DFT results

## Ba2SrMg (P4mm), (110) surface, 12.0 Å film
r2SCAN results
remark: doubtful
density of states within about 0.2 eV of the Fermi level: 1.390 states/eV per atom

## UAsS (No. 139)
MS-PBEl results
net magnetic moment: 0.7 μB/atom
experimental value: UAsS (P4/nmm): saturation moment per atom 0.39 μB (4.2 K, spontaneous moment from easy-axis magnetisation)

## tetragonal KNbO₃, Na_{K}, 1-in-8 replacement
DD-RSH-CAM+SOC results
calculated widest gap near the Fermi level: 3.870 eV
calculated gap between filled and empty levels: 3.870 eV

## Sr4SbBr5 (C2/m), neutral Sr vacancy (next to 4 Br and 2 Sb), 30-atom cell
TASK results
calculated widest gap near the Fermi level: 1.511 eV
calculated gap between filled and empty levels: 1.511 eV

## RuCo4Al5 (P4/mmm)
PBEsol results
volume: 12 Å³/atom

## hafnium zirconium niobium nitride Hf₂ZrNbN₃ (No. 160), (112̄0) surface, d_slab = 6.3 Å
r2SCAN results
density of states within about 0.2 eV of the Fermi level: 0.509 states/eV per atom

## Co5Ga4Al (P4/mmm), (110) surface, 4.0 Å film
PBEsol results
work function: 4.8 eV

## Ba3Mg2Cu2Sb4 (P-3m1), neutral Cu vacancy, 44-atom cell
HSE06 results
remark: doubtful: the k-mesh, or the interpolation on it, may be too coarse
calculated widest gap near the Fermi level: 0.577 eV

## Ag-Cu compound Ag₄Cu (No. 15), (001) surface, d_slab = 9.2 Å
r2SCAN+rVV10 results
work function: 4.6 eV

## Ca-Ag-Zn compound Ca₃Ag₂Zn (No. 65), neutral Hᵢ, pure-element reservoirs, 24-atom supercell
r2SCAN results
formation energy: -0.4 eV

## La-Pt compound La₃Pt₄ (No. 148), Co_{Pt} (site 2 of 3), 1-in-16 replacement
HSE06 results
substitution energy: 3.2 eV

## Sn2SiGe3 (P1)
r2SCAN results
lattice constant a: 4.194 Å
lattice constant b: 7.279 Å
lattice constant c: 11.07 Å